| Formula | Space group | System | Functional | Volume per atom [Å3/atom] | experiment |
|---|---|---|---|---|---|
| hexagonal LaRhIn | P-62m | - | DFT-r2SCAN | 23.3 | - |
| CdCl2 | P4/nmm | - | HSE06+D3 | 22.7 | CdCl2 (R-3m): volume 24.94 Å³/atom (diffraction) |
| tetragonal TiGa2 | I4_1/amd | - | DFT-r2SCAN | 15.4 | - |
| B1 cadmium oxide | - | - | r²SCAN+rVV10 | 12.9 | volume 12.94 Å³/atom (diffraction) |
| KBaScGe2O7 | P-1 | - | DFT-r2SCAN | 14.4 | - |
| CsLa2Au2Si4 | P-6m2 | no spin | DFT-PBE | 25.6 | - |
| gamma-MoC | P-6m2 | - | DFT-r2SCAN | 10.3 | - |
| hexagonal K2NaP | P6_3/mmc | - | r²SCAN+rVV10 | 29.6 | - |
| tetragonal Ti5Mn10Al27Pb5 | P4mm | - | DFT-r2SCAN | 16.6 | - |
| cubic lithium aluminate | Fd-3m | - | DFT-r2SCAN | 7.9 | LiAlO2 (P41212): volume 10.52 Å³/atom (diffraction) |
| tetragonal Mo5B2As | I4/mcm | - | r²SCAN+rVV10 | 12.7 | - |
| rock-salt ScSb | Fm-3m | - | r²SCAN+rVV10 | 25.1 | volume 24.87 Å³/atom (diffraction) |
| trigonal Sr2PtH2 | P-3m1 | - | DFT-r2SCAN | 21.6 | - |
| NiPdF4 | Cmmm | - | DFT-r2SCAN | 12.5 | - |
| orthorhombic Cs2Zn3S4 | Ibam | - | DFT-r2SCAN | 25.8 | - |
| rock-salt lanthanum monoselenide | - | - | r²SCAN+rVV10 | 28.1 | volume 27.82 Å³/atom (diffraction) |
| orthorhombic potassium trichloride | Pnnm | - | r²SCAN+rVV10 | 28.1 | - |
| BaPtZn | P4/nmm | - | DFT-r2SCAN | 25.2 | - |
| monoclinic AcAlN2 | P2_1/c | - | DFT-r2SCAN | 15.7 | - |
| rhombohedral magnesium cyanamide | R-3m | - | DFT-r2SCAN | 10.9 | - |
| orthorhombic NaTh4Co4 | Pmmn | - | r²SCAN+rVV10 | 21.9 | - |
| 2H-barium nickelate | - | - | r²SCAN+U | 13.2 | volume 13.20 Å³/atom (diffraction) |
| rhombohedral sodium bismuth sulfide | R-3m | - | DFT-r2SCAN | 23.9 | - |
| orthorhombic ReGa3 | Cmcm | - | DFT-r2SCAN | 16.1 | - |
| monoclinic CaLaIr2P | C2 | - | DFT-r2SCAN | 20.8 | - |
| orthorhombic Na6Li2Ti7O18 | C222_1 | - | DFT-r2SCAN | 11.4 | - |
| Be3(BO3)2 | I-43m | - | DFT-r2SCAN | 9.0 | - |
| ZrNH | F-43m | no spin | r²SCAN+rVV10 | 10.4 | - |
| Ba5Pt3Sb | P3m1 | - | r²SCAN+rVV10 | 35.7 | - |
| trigonal Li2MgO2 | P-3m1 | - | BEEF-vdW | 8.9 | - |
| orthorhombic Th2PtSn2Ge | Imm2 | nonmagnetic calculation | r²SCAN+rVV10 | 25.0 | - |
| RhCuAs4 | P2/m | - | r²SCAN+rVV10 | 17.6 | - |